HSE06 gives Mg₄OP₂ (I4/mmm, No. 139) a mass density of 2.690 g/cm3, a mean NN distance of 2.245 Å, an a of 4.017 Å, a unit cell dimension c of 13.40 Å and an average distance from the P site to its 9 nearest neighbors of 2.777 Å.
MACE-MPA-0 (machine-learned potential) gives Mg₅STe₄ (R3m, No. 160) an atomic volume of 32 Å³/atom.
r²SCAN predicts that Br₂LiRb (Immm, No. 71) (under 3 GPa pressure) has an atomic volume of 28 Å³/atom. In the lab, Br2LiRb (Cmcm) at ambient pressure shows a volume of 31.56 Å³/atom (diffraction).
r²SCAN gives BaNi₂P₂ (I4/mmm, No. 139) (under 3 GPa pressure) a volumetric change of -3.358 %.
PET-OMat-S (machine-learned potential) gives IrRu₃ (P6₃/mmc, No. 194) an enthalpy of formation of 0.0 eV/atom.
r²SCAN predicts that Al₂CaCd₂Se₆ (P1, No. 1) has a mass density of 4.131 g/cm3, a mean NN distance of 2.473 Å, an a of 7.470 Å, a b lattice parameter of 7.486 Å, a unit cell dimension c of 7.745 Å and an average distance from the Cd site to its 4 nearest neighbors of 2.643 Å.
PBEsol predicts that CaCuPd (Imma, No. 74) has a minimum optical phonon frequency ω_min at the Γ point (imaginary modes negative) of 99.64 1/cm, an electron-phonon coupling strength λ of 0.127 and an electronic MFP λ_e (T = 300 K) of 23.47 nm.
SOGGA predicts that Hf₂NZn (P6₃/mmc, No. 194) has a minimum optical phonon frequency ω_min at the Γ point (imaginary modes negative) of 48.85 1/cm.